Within the study of adsorption in HSE06+D4 (starting from r²SCAN's structures), the (20-1) surface of RbZr5S8 (space group C2/m) is found to have a ΔE_ads of H (HSE06-D4) of 0.18 eV. Within r²SCAN, from the Fermi surface, tetragonal Al5CuZr2 (space group #123) is found to have an average Drude plasma frequency of 4.97 eV. tetragonal NbAcO4 (space group #88) was studied in HSE06, where its calculated minimum direct band gap equals 6.06 eV. monoclinic BeNb2Si (space group #11) was studied in r²SCAN, where its modulus of rigidity (G) equals 138 GPa and its tensile modulus equals 334 GPa. Within r²SCAN+rVV10, orthorhombic SnNi2Dy6 (space group #71) is found to have a volume of 25 Å3/atom. CrB-type VB (space group Cmcm) was studied in r²SCAN+rVV10, where its modulus of rigidity (G) equals 251 GPa and its tensile modulus equals 584 GPa. Within r²SCAN, HfTi3C4 (space group C2/m) is found to have a magnetic moment per atom of 0.0 μB per atom. the orthorhombic Ir2Zr3Ho (102) surface (space group #26) was studied in r²SCAN, where its surface formation energy equals 1.7 J/m^2. Within r²SCAN, the tetragonal In2AgAsS2 (001) surface (space group #119) is found to have a surface formation energy of 0.3 J/m^2. Within GW (G₀W₀@r²SCAN), Ba2ZnAs2 (space group Ibam) (start: r²SCAN) is found to have a calculated electronic band gap of 1.4 eV. Within HSE06 with spin-orbit coupling where it matters, averaged at 300 K, over all directions, Cu2InAlSe4 (space group I-4) is found to have an avg. mh* at the HSE06 level of 0.95 m0. CaIn5O8 (space group F-43m) was studied in r²SCAN, where its crystal density equals 6.18 g/cc, its energy above the convex hull of competing phases equals 55 meV atom⁻¹, its E_coh equals 4.57 eV atom⁻¹ and its total density of states (TDOS) at EF equals 0.09 per eV per atom. the orthorhombic Al4Gd (105) surface (space group #74) was studied in r²SCAN, where its surface formation energy equals 1.2 J/m^2. tetragonal Ga2SiSe (space group #122) was studied in r²SCAN+rVV10, where its formation enthalpy equals -0.3 eV atom⁻¹. A carbon interstitial in monoclinic Ni19Y3B10 (space group #12) was studied in r²SCAN, where its lattice volume expansion due to a single carbon interstitial equals 9.2 Å^3 and its change in total magnetization of the cell upon insertion of one C atom equals 0.00 μB. Within r²SCAN+rVV10, YHf2In4 (space group I4/mmm) is found to have a volume of 23 Å3/atom. monoclinic ScSbS3 (space group #12) was studied in optB86b-vdW, where its formation enthalpy equals -1.1 eV atom⁻¹. monoclinic ZrTbO3Cl (space group #12) (ion: H, by: interstitial, directions: 1) was studied in r²SCAN (on a learned potential's structures, which DFT didn't relax again where its forces were small, with any size correction from that potential's own relaxations), where its hydrogen interstitial migration energy along the most favorable pathway equals 1.085 eV. Within r²SCAN, the orthorhombic MgCaSrP2 (130) surface (space group #36) is found to have a surface formation energy of 0.7 J/m^2. monoclinic In2Hg3Se6 (space group #5) (gap: HSE06, wavelength: 589, thickness: 500) was studied in an independent-particle absorption spectrum (r²SCAN, shifted to HSE06's gap), where its calculated optical absorption edge minus bandgap equals 0.08 eV, its refractive index at 589 nm equals 3.07 and its optical anisotropy Δn (589 nm) equals 0.072. beta-TeO2 (space group #61) was studied in HSE06, where its calculated electronic band gap equals 3.3 eV. When it is measured, the optical gap is 3.7 eV (optical absorption). Within r²SCAN, orthorhombic Al7Cu5Gd (space group #44) is found to have a modulus of rigidity (G) of 82 GPa and a tensile modulus of 200 GPa. trigonal GaInAg2O4 (space group #164) was studied in r²SCAN, where its ε_elec from r2SCAN equals 5.35. Within r²SCAN, orthorhombic CdMgSeS (space group #33) is found to have a modulus of rigidity (G) of 17 GPa and a tensile modulus of 47 GPa.